{"formula": "K₃AlGa₂O₆", "sg": "C2/m", "xc": "HSE06 hybrid DFT", "calculated smallest direct gap [eV]": 5.568, "hole mass (harmonic mean over directions) [m_e]": 1.568}
{"formula": "CuAl", "sg": "Pm-3m", "case": "+0.8% biaxial strain in the (001) plane", "xc": "HSE06 hybrid DFT", "lowest optical phonon at the zone centre (negative if imaginary) [cm⁻¹]": 238.8}
{"formula": "ordered Mg₀.₂Cd₀.₈S", "sg": "Imm2", "xc": "r2SCAN+D3(BJ)", "mean electronic relative permittivity": 5.058, "long-wavelength refractive index (mean over directions)": 2.249}
{"formula": "A15 Ta₃Au", "case": "+1% uniaxial strain along [001], other dimensions held", "xc": "r2SCAN meta-GGA", "lowest optical phonon at the zone centre (negative if imaginary) [cm⁻¹]": 71.87}
{"formula": "HfAu", "sg": "P4/nmm", "xc": "PBEsol+SOC", "density of states within about 0.2 eV of the Fermi level [states/eV per atom]": 0.507}
{"formula": "ordered VGe₀.₅Sn₀.₅", "sg": "Pmm2", "xc": "HSE06 hybrid DFT", "formation energy [eV per atom]": 0.17}
{"formula": "Hf₂Ru", "sg": "I4/mmm", "xc": "GGA-PBEsol", "resistivity from phonons at 300 K (in the basal plane) [μΩ cm]": 18.45, "resistivity from phonons at 300 K (along c) [μΩ cm]": 47.12, "electron-phonon coupling constant λ": 0.434, "electrons' mean free path at 300 K [nm]": 4.863}
{"formula": "CsLaO₂", "sg": "R3m", "xc": "r2SCAN meta-GGA", "remark": "without LO-TO splitting", "highest zone-center phonon frequency [cm⁻¹]": 413}
{"formula": "TiV₄W", "sg": "F4̄3m", "xc": "GGA-PBEsol", "remark": "without LO-TO splitting", "highest zone-center phonon frequency [cm⁻¹]": 401}
{"formula": "ordered Sn₀.₅Ge₀.₅S₀.₇₅Se₀.₂₅", "sg": "Cm", "xc": "r2SCAN meta-GGA", "remark": "doubtful: it relaxed to a cell whose proportions differ from the given one's by over 8%; without LO-TO splitting", "highest zone-center phonon frequency [cm⁻¹]": 252}
{"formula": "Sr₂TaO₄", "sg": "I4/mmm", "case": "at 2 GPa", "xc": "r2SCAN meta-GGA", "remark": "without LO-TO splitting", "highest zone-center phonon frequency [cm⁻¹]": 664}
{"formula": "HfMoS₃Te", "sg": "P3m1", "xc": "rev-vdW-DF2", "volume [Å³ per atom]": 21.4}
{"formula": "SrMg₂Bi₂", "sg": "Fmmm", "xc": "HSE06 hybrid DFT", "volume [Å³ per atom]": 31.0}
{"formula": "SnCl₃", "sg": "C2/m", "case": "at 8 GPa", "xc": "PBEsol+D3", "remark": "doubtful: the cells may differ in a second way, such as a distortion that only some of them made, so their differences needn't come from the stated change", "lowest optical phonon at the zone centre (negative if imaginary) [cm⁻¹]": -56.21}
{"formula": "SrPbNb₂O₈", "sg": "C2/m", "xc": "SevenNet-0 (machine-learned potential)", "bulk modulus [GPa]": 43}
{"formula": "Bi₃SbS₄Br₄", "sg": "P1", "xc": "HSE06+D3(BJ)", "calculated smallest direct gap [eV]": 2.349}
{"formula": "AgCd₂GaSe₂S₂", "sg": "Fmm2", "xc": "GGA-PBEsol", "remark": "doubtful", "mean electronic relative permittivity": 7.913, "long-wavelength refractive index (mean over directions)": 2.813}
{"formula": "LaGd₂In", "sg": "P4/mmm", "xc": "PBEsol+SOC", "remark": "not the ground state", "net magnetic moment [μB per atom]": 3.63}
{"formula": "TiRhCu", "sg": "C2/c", "case": "+3% biaxial strain in the (010) plane", "xc": "MACE-MPA-0 (machine-learned potential)", "lowest optical phonon at the zone centre (negative if imaginary) [cm⁻¹]": 58.19}
{"formula": "Sc3Sb2S", "sg": "P-3m1", "xc": "OFR2", "volume [Å³ per atom]": 22.1}
{"formula": "yttrium nickel borocarbide (YNi₂B₂C)", "sg": "I4/mmm", "case": "+2.4% biaxial strain in the (100) plane", "xc": "r2SCAN+rVV10", "density of states within about 0.2 eV of the Fermi level [states/eV per atom]": 0.515}
{"formula": "LiAgBiAsO₆", "sg": "R3", "xc": "HSE06 hybrid DFT", "calculated band gap [eV]": 1.67}
{"formula": "Y₄In₂O", "sg": "I4/mmm", "xc": "GGA-PBEsol", "elastic constant C44 [GPa]": 23.73, "Poisson's ratio (Hill average)": 0.277, "longitudinal speed of sound in a polycrystal [km/s]": 4.580, "transverse speed of sound in a polycrystal [km/s]": 2.546, "elastic Debye temperature [K]": 291.4}
{"formula": "RbKAu2SeS", "sg": "Amm2", "case": "-0.5% biaxial strain in the (001) plane", "xc": "GGA-PBEsol", "calculated smallest direct gap [eV]": 2.026}
{"formula": "HfInN₂", "sg": "P4/mmm", "xc": "MACE-MPA-0 (machine-learned potential)", "highest zone-centre vibration of the computed cell [cm⁻¹]": 413.2, "energy of mixing from HfN and InN in the Fm-3m structure [meV/atom]": 162.4}
{"formula": "3C-silicon carbide", "sg": "F4̄3m", "xc": "MACE-MPA-0 (machine-learned potential)", "volume [Å³ per atom]": 10.6, "measured": "volume 10.35 Å³/atom (diffraction)"}
{"formula": "ordered Be₂Si₀.₅Ge₀.₅", "sg": "R3̄m", "xc": "HSE06 hybrid DFT", "density of states within about 0.2 eV of the Fermi level [states/eV per atom]": 0.077}
{"formula": "ordered In₀.₂Ga₀.₆Al₀.₂Sb", "sg": "R3m", "case": "+2% biaxial strain in the (0001) plane", "xc": "vdW-DF-cx", "calculated band gap [eV]": 0.00}
{"formula": "Zr₂TaRu₆In₃", "sg": "Cmmm", "xc": "AM05", "remark": "doubtful: it includes the strain energy of another functional's geometry", "formation energy [eV per atom]": -0.32}
{"formula": "Mg₃SSe₂", "sg": "Immm", "case": "-1% biaxial strain in the (001) plane", "xc": "r2SCAN meta-GGA", "energy relative to the unstrained cell [meV/atom]": 1.996, "mean in-plane stress, positive in tension [GPa]": -1.622}
{"formula": "YRhIn₂", "sg": "Cmcm", "case": "-0.8% biaxial strain in the (100) plane", "xc": "r2SCAN meta-GGA", "remark": "without LO-TO splitting", "highest zone-center phonon frequency [cm⁻¹]": 180}
{"formula": "Cu2Zn4AlSi", "sg": "P-6m2", "case": "on the lattice of Pt2Zn4AlSi", "xc": "HSE12s", "calculated band gap [eV]": 0.00}